With r2SCAN meta-GGA, we obtain for B1 Cs1 H2 O3 (Cmm2) an average volume per atom of 14.3 Å^3/atom.
Calculations on Ir4 Sn4 Sr3 (I$\bar{4}$3m) with r2SCAN meta-GGA yield an average volume per atom of 24.3 Å^3/atom.
With r2SCAN meta-GGA, we obtain for Mg4 P1 Sr1 (Cmcm) an average volume per atom of 23.3 Å^3/atom.
With r2SCAN+D4, we obtain for Bi1 I1 Pt1 (P$\bar{3}$m1) (no spin) an average volume per atom of 29.0 Å^3/atom.
Calculations on CuSeCN (copper selenocyanate) (P6$_{3}$mc) with r2SCAN+rVV10 yield an average volume per atom of 19.2 Å^3/atom.
With r2SCAN meta-GGA, we obtain for Ag3 C7 N7 Pt2 (P1) (no spin) an average volume per atom of 23.5 Å^3/atom.
With r2SCAN+rVV10, we obtain for O5 Te1 Tl1 V1 (Cc) an average volume per atom of 15.3 Å^3/atom.
With DFT (PBEsol), we obtain for Au1 Na4 Pt1 (I422) an average volume per atom of 23.5 Å^3/atom.
With r2SCAN meta-GGA, we obtain for N1 Sc2 Zr1 (P6$_{3}$/mmc) an average volume per atom of 17.8 Å^3/atom.
Calculations on C1 Cu1 Sc2 (P6$_{3}$/mmc) with DFT (PBE) yield an average volume per atom of 16.0 Å^3/atom.
Calculations on Fe1 Te6 Ti3 (P$\bar{3}$1m) with r2SCAN meta-GGA yield an average volume per atom of 25.5 Å^3/atom.
With r2SCAN meta-GGA, we obtain for ErBO$_{3}$ (erbium borate) (R$\bar{3}$c) an average volume per atom of 11.5 Å^3/atom. Measurements on ErBO3 (C2/c) find a volume of 10.79 Å³/atom (293 K, diffraction).